{"compound": "O₆PdV₂", "space_group": "P1̄", "system": "on the lattice of CuV2O6", "method": "PBEsol", "⟨dNN⟩ [Å]": 1.739, "average distance from the Pd site to its 4 nearest neighbors [Å]": 1.949}
{"compound": "Bi₂OS₂", "space_group": "P4/nmm", "system": "-3% biaxial strain in the (110) plane", "method": "r²SCAN+D3(BJ)", "calculated minimum direct energy gap [eV]": 0.902, "expt.": "unstrained Bi2OS2 (tetragonal layered, CeOBiS2 type, P4/nmm): band gap 0.99 eV (powder, diffuse reflectance)"}
{"compound": "Si₂TaW₂Zr", "space_group": "Fmm2", "method": "r²SCAN+SOC", "calculated E_gap [eV]": 0.0}
{"compound": "La₂O₃Y", "space_group": "P3̄m1", "system": "+1.2% biaxial strain in the (0001) plane", "method": "r2SCAN", "DOS within ~0.2 eV of EF [states/eV per atom]": 0.443, "energy relative to the unstrained structure [meV/atom]": 2.288, "mean in-plane stress σ∥ (positive = tensile) [GPa]": 2.016}
{"compound": "Ag₂P₂Zr", "space_group": "P3̄m1", "method": "MS2", "DOS within ~0.2 eV of EF [states/eV per atom]": 0.093}
{"compound": "AlCu", "space_group": "P6/mmm", "system": "-2.4% uniaxial strain along [1-100]", "method": "r2SCAN", "remark": "doubtful: the k-mesh, or the interpolation on it, may be too coarse", "c-axis length [Å]": 4.153}
{"compound": "CoNi₂PtTi₂Zn₂", "space_group": "C222", "method": "HSE06", "DOS within ~0.4 eV of EF [states/eV per atom]": 0.323, "maximum zone-centre vibrational frequency of the computational cell [cm⁻¹]": 312.7, "alloy formation enthalpy from the I4̄m2 parent compounds TiPtNiZn and TiCoNiZn [meV/atom]": 19.28}
{"compound": "ordered Ga₀.₄Al₀.₆As", "space_group": "Cm", "system": "at 2 GPa", "method": "GFN1-xTB (tight binding)", "atomic volume [Å³/atom]": 22}
{"compound": "BSbSi₂", "space_group": "I4̄2d", "method": "HSE06", "remark": "doubtful", "calculated minimum direct energy gap [eV]": 0.265}
{"compound": "ordered In₀.₆Ga₀.₄P₀.₂As₀.₈", "space_group": "Imm2", "method": "r2SCAN", "calculated minimum direct energy gap [eV]": 0.404}
{"compound": "ordered Zn₀.₂Hg₀.₈Se₀.₄Te₀.₆", "space_group": "I4̄m2", "method": "r2SCAN", "heat of formation [eV per atom]": -0.3}
{"compound": "CaHgCl2", "space_group": "R-3m", "method": "PET-MAD-S 1.6 (machine-learned potential)", "B0 [GPa]": 6}
{"compound": "ordered InP₀.₈₇₅As₀.₁₂₅", "space_group": "P3m1", "method": "HSEsol", "calculated E_gap [eV]": 1.0}
{"compound": "ordered Ba₁.₅Ca₀.₅BeN₂", "space_group": "Amm2", "method": "LAK", "heat of formation [eV per atom]": -0.8}
{"compound": "B₂BaMgO₅", "space_group": "C2", "method": "PBEsol+D3(BJ)", "remark": "doubtful: it includes the strain energy of another functional's geometry", "heat of formation [eV per atom]": -2.8}
{"compound": "Co₆MoTi", "space_group": "P4/mmm", "method": "PBEsol+DMFT", "calculated E_gap [eV]": 0.0}
{"compound": "Br₄I₂InNaSr₂", "space_group": "P1", "system": "at 2 GPa", "method": "DD-r²SCANH", "calculated minimum direct energy gap [eV]": 4.951}
{"compound": "ordered Cd₀.₅Hg₀.₅S₀.₅Te₀.₅", "space_group": "Pmm2", "method": "HSE06", "calculated minimum direct energy gap [eV]": 0.579, "hole conductivity effective mass (directional harmonic mean) [m₀]": 0.155, "Hill shear modulus [GPa]": 15.46, "Hill-averaged Young's modulus [GPa]": 41.88, "Poisson's ratio (Voigt–Reuss–Hill average)": 0.354, "polycrystalline P-wave velocity [km/s]": 3.252}
{"compound": "W2N", "space_group": "Pmmn", "method": "r2SCAN", "atomic volume [Å³/atom]": 12}
{"compound": "AlCuNiTi", "space_group": "F4̄3m", "method": "HSE06", "atomic volume [Å³/atom]": 13}
{"compound": "BeSe", "space_group": "P42/mnm", "system": "+2% uniaxial strain along [001]", "method": "r2SCAN", "energy relative to the unstrained structure [meV/atom]": 2.978, "uniaxial stress σ (positive in tension) [GPa]": 2.643}
{"compound": "InSbSc₂", "space_group": "R3̄m", "method": "PBEsol", "DOS within ~0.2 eV of EF [states/eV per atom]": 0.490, "average Fermi velocity [10⁵ m/s]": 5.073, "Hill shear modulus [GPa]": 23.68, "Hill-averaged Young's modulus [GPa]": 62.98, "C11 [GPa]": 93.57, "C12 [GPa]": 34.17}
{"compound": "BiC₂O₃", "space_group": "C2/m", "system": "-2.4% biaxial strain in the (100) plane", "method": "rVV10", "energy relative to the unstrained structure [meV/atom]": 6.900, "mean in-plane stress σ∥ (positive = tensile) [GPa]": -3.345}
{"compound": "ZrSnPtS6", "space_group": "P3m1", "method": "PET-MAD-S 1.6+D3(BJ) (machine-learned potential)", "atomic volume [Å³/atom]": 21}
{"compound": "Mo₂S₄Se₂Ti", "space_group": "P3̄m1", "method": "HISS", "calculated E_gap [eV]": 0.0}
{"compound": "Li₂Se₅Sr₂Th", "space_group": "C2/m", "method": "r²SCAN+SOC", "hole conductivity effective mass (directional harmonic mean) [m₀]": 0.603}
{"compound": "Mn₂Ni₃Y", "space_group": "P6/mmm", "method": "PBEsol", "lowest zone-center optical phonon frequency (negative if imaginary) [cm⁻¹]": 65.23}
{"compound": "CsF₆RbW", "space_group": "P3m1", "method": "LDA", "DOS within ~0.2 eV of EF [states/eV per atom]": 1.654}
{"compound": "HfGeO₄ (hafnium germanate)", "space_group": "I4̄m2", "method": "PBEsol", "atomic volume [Å³/atom]": 12, "expt.": "HfGeO4 (I41/a): volume 10.34 Å³/atom (diffraction)"}
{"compound": "Pd₃Si₂Zr", "space_group": "P6/mmm", "method": "PET-OMat-S (machine-learned potential)", "B0 [GPa]": 151}
{"compound": "Ge₃La₂Ni₄Zn", "space_group": "P4̄m2", "system": "on the lattice of La2Rh4ZnGe3", "method": "TM", "DOS within ~0.2 eV of EF [states/eV per atom]": 0.759}
{"compound": "ordered CaAl₁.₅Ga₀.₅Te₄", "space_group": "Pm", "method": "PBEsol+D3", "remark": "doubtful: it includes the strain energy of another functional's geometry", "alloy formation enthalpy from the Cccm parent compounds CaAl₂Te₄ and CaGa₂Te₄ [meV/atom]": 0.425}